Simulation summary

Within DFT (r2SCAN), ordered Ba0.5Ca0.5TiO3 (No. 225) (under biaxial strain of +1.5% in the (111) plane) is found to have an a-axis lattice constant of 7.913 Å, a ρ of 4.951 g cm⁻³, a mean nearest-neighbour distance of 2.138 Å, a minimum distance from O to its nearest neighbors of 1.978 Å, a longest center-to-vertex distance in the O coordination polyhedron of 1.978 Å and a (111) out-of-plane strain of -0.873 %. ScNi4Sb2 (No. 136) was studied in DFT (PBE), where its a-axis lattice constant equals 7.263 Å and its c equals 4.121 Å. ordered MoS0.25Se0.25Te1.5 (No. 156) was studied in rev-vdW-DF2, where its a-axis lattice constant equals 3.457 Å, its c equals 27.45 Å, its ρ equals 7.368 g cm⁻³, its mean nearest-neighbour distance equals 2.652 Å, its minimum distance from Mo to its nearest neighbors equals 2.465 Å and its longest center-to-vertex distance in the Mo coordination polyhedron equals 2.734 Å. Within PBE+D3(BJ), W2O3S3 (No. 35) is found to have an a-axis lattice constant of 7.182 Å, a unit-cell edge length b of 9.083 Å, a ρ of 4.733 g cm⁻³, a mean nearest-neighbour distance of 1.986 Å and a longest center-to-vertex distance in the W coordination polyhedron of 2.354 Å. beta-zinc pyrovanadate was studied in DFT (PBEsol), where its a-axis lattice constant equals 6.438 Å, its unit-cell edge length b equals 8.487 Å, its c equals 4.984 Å, its ρ equals 4.336 g cm⁻³, its mean nearest-neighbour distance equals 1.767 Å and its conventional unit-cell parameter β equals 104.2 degrees. Within DFT (PBEsol), Sr2TiSnO6 (No. 25) (under an applied pressure of 7.5 GPa) is found to have an a-axis lattice constant of 3.930 Å, a unit-cell edge length b of 7.825 Å, a c of 3.937 Å, a ρ of 6.005 g cm⁻³, a mean nearest-neighbour distance of 2.081 Å and a minimum distance from Sn to its nearest neighbors of 1.965 Å. Hf2P3I3 (No. 6) was studied in r2SCAN+D3(BJ), where its a-axis lattice constant equals 6.068 Å, its unit-cell edge length b equals 3.820 Å, its c equals 9.248 Å, its ρ equals 6.461 g cm⁻³, its mean nearest-neighbour distance equals 2.614 Å and its conventional unit-cell parameter β equals 95.21 degrees. Be3Zn3S4Se2 (No. 8) (+1% uniaxial strain parallel to [001]) was studied in DFT (PBE), where its a-axis lattice constant equals 6.454 Å, its unit-cell edge length b equals 11.13 Å, its c equals 6.518 Å, its ρ equals 3.841 g cm⁻³, its mean nearest-neighbour distance equals 2.194 Å and its minimum distance from S to its nearest neighbors equals 2.099 Å. ordered Sn0.5Ge0.25Si0.25 (No. 6) was studied in DFT (PBE), where its a-axis lattice constant equals 7.512 Å, its unit-cell edge length b equals 4.338 Å, its c equals 10.64 Å, its ρ equals 4.857 g cm⁻³, its mean nearest-neighbour distance equals 2.550 Å and its conventional unit-cell parameter β equals 90.23 degrees. Sc4AlGaN6 (No. 129) was studied in DFT (PBEsol), where its a-axis lattice constant equals 3.113 Å, its c equals 26.13 Å, its ρ equals 4.730 g cm⁻³, its mean nearest-neighbour distance equals 2.123 Å, its minimum distance from Sc to its nearest neighbors equals 2.108 Å and its longest center-to-vertex distance in the Sc coordination polyhedron equals 2.309 Å. Within PBE+D3(BJ), MoSSe (No. 156) is found to have an a-axis lattice constant of 3.211 Å, a c of 24.78 Å, a ρ of 6.213 g cm⁻³, a mean nearest-neighbour distance of 2.454 Å, a minimum distance from Se to its nearest neighbors of 2.514 Å and a longest center-to-vertex distance in the Se coordination polyhedron of 2.524 Å. In experiments on MoSSe (P3m1), a = 3.25 Å (film, 1 layer, 13 K, STM height profile). Mg2ZnO3 (No. 164) was studied in DFT (r2SCAN), where its a-axis lattice constant equals 3.471 Å, its c equals 12.76 Å, its ρ equals 4.043 g cm⁻³ and its mean nearest-neighbour distance equals 2.004 Å. Within DFT (r2SCAN), HfTi2VO8 (No. 6) (+2.4% uniaxial strain parallel to [100]) is found to have an a-axis lattice constant of 4.725 Å, a unit-cell edge length b of 3.032 Å, a c of 9.122 Å, a ρ of 5.757 g cm⁻³, a mean nearest-neighbour distance of 1.919 Å and a longest center-to-vertex distance in the O coordination polyhedron of 2.114 Å. Hf2Ti2C3N (No. 166) (under biaxial strain of +1% in the (0001) plane) was studied in DFT (PBEsol), where its a-axis lattice constant equals 3.179 Å, its c equals 30.34 Å, its ρ equals 9.429 g cm⁻³, its mean nearest-neighbour distance equals 2.214 Å, its minimum distance from Hf to its nearest neighbors equals 2.219 Å and its longest center-to-vertex distance in the Hf coordination polyhedron equals 2.290 Å. Within DFT (PBE), ordered W0.5Mo0.5N (No. 164) (under biaxial strain of +1% in the (0001) plane) is found to have an a-axis lattice constant of 2.886 Å, a c of 5.715 Å, a ρ of 12.40 g cm⁻³, a mean nearest-neighbour distance of 2.191 Å, a minimum distance from Mo to its nearest neighbors of 2.202 Å and a longest center-to-vertex distance in the Mo coordination polyhedron of 2.202 Å. Sc2AlN3 (No. 71) (under biaxial strain of +1% in the (001) plane) was studied in DFT (r2SCAN), where its a-axis lattice constant equals 3.098 Å, its unit-cell edge length b equals 4.481 Å, its c equals 9.154 Å, its ρ equals 4.154 g cm⁻³, its mean nearest-neighbour distance equals 2.137 Å and its minimum distance from Sc to its nearest neighbors equals 2.172 Å. Within PBE+D3(BJ), ordered MoReS2.5Se1.5 (No. 8) (under biaxial strain of +3.6% in the (100) plane) is found to have an a-axis lattice constant of 24.86 Å, a unit-cell edge length b of 3.269 Å, a c of 5.696 Å, a ρ of 7.077 g cm⁻³, a mean nearest-neighbour distance of 2.433 Å and a minimum distance from Se to its nearest neighbors of 2.517 Å. Within DFT (PBEsol), GaAlO3 (No. 148) is found to have an a-axis lattice constant of 4.886 Å, a c of 13.26 Å, a ρ of 5.258 g cm⁻³ and a mean nearest-neighbour distance of 1.884 Å. ordered PtSe1.25Te0.75 (No. 156) was studied in rev-vdW-DF2, where its a-axis lattice constant equals 3.900 Å, its c equals 20.20 Å, its ρ equals 9.720 g cm⁻³ and its mean nearest-neighbour distance equals 2.608 Å. Within DFT (PBE), Ag3Sb (No. 59) (under biaxial strain of +2% in the (010) plane) is found to have an a-axis lattice constant of 4.999 Å, a unit-cell edge length b of 5.910 Å, a c of 5.494 Å, a ρ of 9.113 g cm⁻³, a mean nearest-neighbour distance of 2.946 Å and a minimum distance from Sb to its nearest neighbors of 2.956 Å. Measurements on Ag3Sb (Pmmn) find a = 4.85, b = 5.99, c = 5.24 Å (diffraction, on the paper's own axes). Measurements on unstrained Ag3Sb (dyscrasite) find a density of 9.74 g/cm³. Within DFT (PBE), ZrSi2N4 (No. 6) (-2.4% uniaxial strain parallel to [010]) is found to have an a-axis lattice constant of 7.887 Å, a unit-cell edge length b of 3.013 Å, a c of 7.889 Å, a ρ of 3.940 g cm⁻³, a mean nearest-neighbour distance of 1.798 Å and a minimum distance from Zr to its nearest neighbors of 1.948 Å. Within DFT (PBEsol), RuCu2Al6 (No. 139) (under biaxial strain of +3% in the (001) plane) is found to have an a-axis lattice constant of 4.181 Å, a c of 17.09 Å, a ρ of 4.338 g cm⁻³, a mean nearest-neighbour distance of 2.516 Å, a minimum distance from Ru to its nearest neighbors of 2.527 Å and a longest center-to-vertex distance in the Ru coordination polyhedron of 2.527 Å. NiPtGeSi (No. 6) was studied in DFT (PBE), where its a-axis lattice constant equals 5.491 Å, its unit-cell edge length b equals 3.567 Å, its c equals 5.998 Å, its ρ equals 10.02 g cm⁻³, its mean nearest-neighbour distance equals 2.400 Å and its conventional unit-cell parameter β equals 90.29 degrees. Within DFT (r2SCAN), antimony (No. 229) is found to have an a-axis lattice constant of 3.770 Å, a ρ of 7.545 g cm⁻³ and a mean nearest-neighbour distance of 3.265 Å. When Sb (R-3m) is measured, the density is 6.62 g/cm³ (as-cast).